[GGA-PBE] Na4Li2MnCl8 (space group I4/mmm), Br on the Cl site (Br_Cl) (next to 2 Li and 4 Na), 1 in 16: lattice parameter along the a axis = 7.882 Å, lattice constant c = 11.08 Å, mean distance between the dopant and its 6 nearest neighbours = 2.849 Å, relative change in mean atomic volume = 1.524 %
[GGA-PBE] WPt (space group P4/mmm): lattice parameter along the a axis = 2.738 Å, lattice constant c = 4.151 Å
[GGA-PBE] ZrTaCN (space group R3m), Nb on the Ta site (Nb_Ta), under +4.5% of biaxial strain in the (0001) plane, 14.3% Nb: lattice parameter along the a axis = 3.353 Å, lattice constant c = 15.28 Å, mean distance between the dopant and its 6 nearest neighbours = 2.315 Å, relative change in mean atomic volume = 0.053 %
[GGA-PBE] GeSi2C3 (space group P3m1), Al on the Si site (Al_Si) (site 3 of 4), 6.25% Al: lattice parameter along the a axis = 3.158 Å, lattice constant c = 15.55 Å, mean distance between the dopant and its 4 nearest neighbours = 1.997 Å, relative change in mean atomic volume = 0.689 %
[GGA-PBEsol] Ga3Te4 (space group I4_1/amd), Sn on the Ga site (Sn_Ga) (6-fold site), 1 in 12: lattice parameter along the a axis = 8.273 Å, lattice constant c = 11.74 Å, mean distance between the dopant and its 6 nearest neighbours = 3.013 Å, relative change in mean atomic volume = 1.927 %
[GGA-PBE] FeB-type titanium monoboride, C on the B site (C_B), 1 in 16: lattice parameter along the a axis = 6.102 Å, b-axis lattice constant = 3.035 Å, lattice constant c = 4.560 Å, mean distance between the dopant and its 2 nearest neighbours = 1.734 Å, relative change in mean atomic volume = -0.931 %
[GGA-PBE] ordered PbSe0.5Te0.5 (space group R-3m), As on the Se site (As_Se), 1 in 7: lattice parameter along the a axis = 4.502 Å, lattice constant c = 22.20 Å, mean distance between the dopant and its 6 nearest neighbours = 3.025 Å, relative change in mean atomic volume = -1.089 %
[GGA-PBEsol] hexagonal-diamond Ge (space group P63/mmc), under +1.2% of biaxial strain in the (0001) plane: lattice parameter along the a axis = 4.054 Å, lattice constant c = 6.579 Å; vs measured: Ge (P63/mmc): a = 3.986, c = 6.577 Å (nanostructure, synchrotron X-ray diffraction)